Calculated properties

With GGA-PBE, we obtain for orthorhombic perovskite CaZrO3 a volume of 13.1 Å³ per atom. Experiment gives it a volume of 12.87 Å³/atom (diffraction). Calculations on Y3InP3N (#123) with GGA-PBEsol yield a density of states N(E) averaged over approximately EF ± 0.4 eV of 0.233 states/eV per atom. Calculations on a nanosheet of ZrSnSSe3 (#8) (1-layer-thick film) with PBE+D3(BJ) yield an average nearest-neighbor distance of 2.630 Å, a thickness between the outermost atoms of 3.543 Å, an a-axis length of 3.762 Å and a b-axis lattice constant of 13.01 Å. Calculations on the V_W (q = 0) defect (site 2 of 4) in W4S3Se5 (#156) (36-site supercell, all Δμ = 0 relative to the elemental phases) with PBE+D3(BJ) yield a ΔEf of 5.32 eV. Calculations on ScCuTe2 (#156) with r²SCAN yield a formation enthalpy of -0.91 eV atom⁻¹. With PET-OMat-S+D3(BJ) (machine-learned potential), we obtain for a sheet of MoSeS (C2/m) (2 layers) a cleaving energy of 0.54 J/m^2. Calculations on the MgZr2TiBi2(100) surface (#71) (thickness t = 8.3 Å) with GGA-PBE yield an average nearest-neighbor distance of 2.977 Å, a separation of the film's two opposite outermost atomic planes of 7.265 Å and a shortest interatomic distance of 2.851 Å. With GGA-PBE, we obtain for the V_As (q = 0) defect in ZrCuSiAs (#129) (32-site supercell, all Δμ = 0 relative to the elemental phases) a ΔEf of 2.11 eV. Calculations on the C_P defect in cubic SiP2 (on 1 of 16 sublattice sites) with LDA yield a density of states N(E) averaged over approximately EF ± 0.4 eV of 0.176 states/eV per atom. Calculations on TaNbC2 (#156) with GGA-PBEsol yield a density of states N(E) averaged over approximately EF ± 0.4 eV of 0.419 states/eV per atom. With HSE06@PBE, we obtain for NbS2Cl2 (#12) a theoretical band-gap energy of 2.16 eV. Experimentally, it has a band gap of 1.89 eV (single crystal, 298 K, indirect, optical absorption). With rev-vdW-DF2, we obtain for GeSb2SeTe3 (#160) (remark: doubtful: the gap is so narrow that the bands may be inverted) a hole effective mass mh* harmonically averaged over directions of 0.253 mₑ. With GGA-PBEsol, we obtain for the CSi3(11-20) surface (#156) (thickness t = 8.4 Å) an EA of 4.60 eV. Calculations on Ag3Bi (Pm-3m) with LDA (remark: doubtful) yield a density of states N(E) averaged over approximately EF ± 0.4 eV of 0.319 states/eV per atom. Calculations on beta-HgS (#216) with HSE yield a theoretical band-gap energy of 0.51 eV. Measurements on HgS (F-43m) find an optical gap of 0.54 eV (film, absorption edge from transmission and reflection). Calculations on the (11-20) surface of CdScInO4 (R3m) (3.5 Å film) with r²SCAN yield an ionisation energy of 6.23 eV. With GGA-PBEsol, we obtain for the Ca6AuMg(100) surface (#12) (thickness t = 11.8 Å) a work function φ of 2.80 eV. Calculations on a neutral Cs vacancy in CsCaCl3 (Cmmm) (under -1.5% of biaxial strain in the (110) plane (on the ordered crystal's own axes), 30-atom cell, from the pure elements) with PBE+D3(BJ) (remark: doubtful: it includes the strain energy of another functional's geometry) yield a ΔEf of 5.95 eV. With GGA-PBEsol, we obtain for a slab model of the (001) surface of Si (roughly 10 Å in thickness, outermost Si sites occupied by In) a work function φ of 3.97 eV. With r²SCAN, we obtain for TaNbAs2O10 (#99) (remark: doubtful: it includes the strain energy of another functional's geometry) a ΔH_mix relative to NbAsO5 (P4/nmm) and TaAsO5 (P4/nmm) of 0.488 meV/atom. With GGA-PBEsol, we obtain for a slab model of the (0001) surface of Cu2Al3 (roughly 10 Å in thickness, outermost Al sites occupied by Co) a density of states N(E) averaged over approximately EF ± 0.2 eV of 0.866 states/eV per atom, a spin polarisation near the Fermi level of -53.22 % and a largest on-site spin moment of 1.336 Bohr magnetons. Calculations on Sn2SeS3 (#166) with SevenNet-l3i5 (machine-learned potential) yield a formation enthalpy of -0.36 eV atom⁻¹. Calculations on W2MoS5Se (#8) with MACE-MPA-0+D3(BJ) (machine-learned potential) (remark: without LO-TO splitting) yield a highest Γ-point phonon frequency of 453 cm⁻¹. Calculations on the (0001) surface of TaW3 (R-3m) (5.6 Å film) with PET-OMAD-S (machine-learned potential) yield a specific surface energy of 3.56 J/m^2. With r²SCAN, we obtain for the (11-20) surface of In2S3 (R-3) (12.9 Å film) an EA of 5.32 eV. Calculations on the P_Si defect (site 4 of 4) in GeSi7 (#115) ((001)-oriented, in-plane biaxial strain of -3%, 1 of 28 sites doped) with GGA-PBE yield a substitutional energy of 0.15 eV. Calculations on the V_O (q = 0) defect (site 2 of 2) in Mg2ZnO3 (#71) (30-site supercell, all Δμ = 0 relative to the elemental phases) with SevenNet-l3i5 (machine-learned potential) yield a ΔEf of 5.64 eV. With PBEsol+D3(BJ), we obtain for the V_S (q = 0) defect (site 2 of 2) in AlInGa2S6 (#146) (30-site supercell, all Δμ = 0 relative to the elemental phases) (remark: doubtful: it includes the strain energy of another functional's geometry) a ΔEf of 2.91 eV. Calculations on the TiMoN2(10-10) surface (#164) (thickness t = 9.9 Å) with GGA-PBE yield a specific surface energy of 1.85 J/m^2. Calculations on C15 HfZn2 (#227) with GGA-PBEsol (remark: doubtful) yield a density of states N(E) averaged over approximately EF ± 0.4 eV of 0.907 states/eV per atom. With PBE+D3(BJ), we obtain for a nanosheet of 2H-TaS2 (#194) (N = 4 layers) an average nearest-neighbor distance of 2.468 Å, a thickness between the outermost atoms of 21.20 Å and a mean spacing of neighbouring layers of 6.019 Å. With rev-vdW-DF2, we obtain for Ta2PdS6 (#12) an a-axis length of 11.86 Å, a b-axis lattice constant of 3.265 Å and a c of 9.984 Å. Experiment gives it a = 11.787, b = 3.272, c = 9.971 Å (diffraction, on the paper's own axes).